First-principles data

DFT-LDA run on orthorhombic Hg₄CdSe₃Te₂(100) surface in Imm2, no. 44, t_film = 4.5 Å finished: calculated smallest direct gap = 1.327 eV
GGA-PBEsol run on rhombohedral Ga₂ZnRuSc₄(101̄0) surface in R3̄m, no. 166, t_film = 5.3 Å finished: work function φ = 3.5 eV
GGA-PBEsol run on MnSbTe, neutral Te-on-Sb antisite in a sheet, 36-atom cell, from the pure elements finished: defect formation enthalpy ΔHf = -0.5 eV
EAM (force field) run on orthorhombic Ni₂Fe(001) surface in Cmcm, no. 63, t_film = 3.5 Å finished: E_surf = 1.9 J/m2
HSE06 hybrid DFT run on monoclinic OsSbTe(110) surface in P2₁/c, no. 14, t_film = 8.9 Å finished: work function φ = 4.7 eV
GGA-PBEsol run on trigonal CoIrLaO₆(112̄0) surface in P312, no. 149, t_film = 10.1 Å finished: electronic density of states near the Fermi level (within about 0.2 eV) = 0.404 states/eV per atom, spin polarisation near the Fermi level = -54.68 %, largest atomic spin magnetic moment = 1.712 μB
vdW-DF2 run on Al8P7As in Pm, neutral As interstitial, 32-atom cell finished: calculated highest occupied to lowest unoccupied eigenvalue gap = 0.000 eV
HSE06 hybrid DFT run on rhombohedral Ti₃HfC₂N₂ in R3̄m, no. 166, O dopant on a N site, 1 of 8 replaced finished: electronic density of states near the Fermi level (within about 0.4 eV) = 0.251 states/eV per atom
BEEF-vdW run on hexagonal Cu₂Ca₂PAs in P6̄m2, no. 187 (remark: doubtful: the gap is so narrow that the bands may be crossed or inverted) finished: calculated smallest direct gap = 0.642 eV
HSE06 hybrid DFT run on monoclinic FeSeS in P2₁/c, no. 14 finished: minimum atomic pair distance r_min = 2.267 Å
PET-OMAD-S (machine-learned potential) run on W6Nb5MoPt4 in I-42m (remark: doubtful: it relaxed to a cell whose proportions differ from the given one's by over 8%) finished: E_f = -0.1 eV atom⁻¹
CHGNet 0.3.0 (machine-learned potential) run on scheelite-type CaMoO4 in I41/a finished: cell volume per atom = 14 A^3/atom [expt.: volume = 12.99 Å³/atom (298 K, diffraction)]
r2SCAN meta-GGA run on IrZn8 in I4/mmm, (100) surface, 8.1 Å film finished: calculated bandgap energy = 0.0 eV
r2SCAN meta-GGA run on cubic Zn₇Ru₉Sb₈ in Fm3̄m, no. 225, Mg dopant on a Zn site (8-fold site), 1 of 7 replaced finished: electronic density of states near the Fermi level (within about 0.4 eV) = 0.717 states/eV per atom
HSE06+D3(BJ) run on monoclinic NbTi₂Te₆ in C2/m, no. 12 finished: cell volume per atom = 25 A^3/atom
r2SCAN+D4 run on monoclinic B₂S₂O₉ in C2, no. 5, atomically thin sheet, 2-layer stack finished: CBM depth below vacuum = 2.0 eV
GGA-PBEsol run on tetragonal CuCoTi₆ in I4/mmm, no. 139 finished: electronic density of states near the Fermi level (within about 0.2 eV) = 0.970 states/eV per atom, VRH shear modulus G = 57.78 GPa, Hill-averaged Young's modulus = 152.2 GPa, c11 = 206.9 GPa, c12 = 101.4 GPa, c13 = 116.2 GPa
GGA-PBEsol run on monoclinic Cu₂UP₂O₁₀ in C2/m, no. 12, neutral H interstitial, 30-atom simulation cell (remark: doubtful) finished: M_tot per cell = 0.041 μB, largest atomic spin magnetic moment = 0.534 μB
r2SCAN meta-GGA run on SrCaSO in I41md finished: cell volume per atom = 21 A^3/atom
HSE06 hybrid DFT run on Co₃W, film, in (100) orientation,, film thickness ca. 8 Å, {0001} surface in the underlying hexagonal setting, Ir substitution at the outermost Co positions (remark: doubtful) finished: work function φ = 5.3 eV
r2SCAN meta-GGA run on SrRh2SiGe in Cmme, Sb substituting for Si, 1 in 6 finished: ΔE_sub = 0.6 eV
r2SCAN meta-GGA run on SrBiVO5 in P-1, F substituting for O (site 3 of 5), 1 in 20 finished: ΔE_sub = -0.2 eV
r2SCAN meta-GGA run on Mg5Ga2 in C2/c, (001) surface, 9.1 Å film (remark: doubtful: it includes the strain energy of another functional's geometry) finished: E_surf = 0.8 J/m2
r2SCAN0 run on trigonal LuLa₅O₉ in P3m1, no. 156, neutral O vacancy (site 8 of 9), 45-atom simulation cell finished: calculated widest band gap in the vicinity of the Fermi level = 4.335 eV, calculated highest occupied to lowest unoccupied eigenvalue gap = 1.366 eV
PET-OMat-S (machine-learned potential) run on Hf2CuIn in I4/mmm, (100) surface, 11.0 Å film finished: E_surf = 1.5 J/m2
N12 run on monoclinic TaInO₄(001) surface in C2/m, no. 12, t_film = 13.2 Å finished: ionisation energy = 8.3 eV
CAM-B3LYP run on cubic VAg₃Te₄ in P4̄3m, no. 215 finished: calculated widest band gap in the vicinity of the Fermi level = 3.697 eV, calculated highest occupied to lowest unoccupied eigenvalue gap = 3.697 eV
HSE06 hybrid DFT run on Ba2SrMg in P4mm, neutral Ba vacancy (12-fold site), 32-atom cell finished: electronic density of states near the Fermi level (within about 0.4 eV) = 1.127 states/eV per atom
r2SCAN+SOC run on orthorhombic Pt₂ZrMg₃(110) surface in Pmc2₁, no. 26, t_film = 7.4 Å finished: work function φ = 3.7 eV
GGA-PBEsol run on hexagonal Cu₃SrGe₂ in P6₃/mmc, no. 194, Ni dopant on a Cu site (7-fold site), 1 of 18 replaced finished: electronic density of states near the Fermi level (within about 0.4 eV) = 0.391 states/eV per atom
HSEsol run on monoclinic CrNa₂F₄(010) surface in P2₁/c, no. 14, t_film = 18.7 Å finished: ionisation energy = 4.5 eV
HSE06 hybrid DFT run on monoclinic Zn₆SeTe₅ in Cm, no. 8, neutral Zn vacancy (site 3 of 6), 36-atom simulation cell (remark: doubtful: the run may have ended in a false, metastable or unconverged electronic or spin state) finished: calculated widest band gap in the vicinity of the Fermi level = 1.782 eV, calculated highest occupied to lowest unoccupied eigenvalue gap = 0.000 eV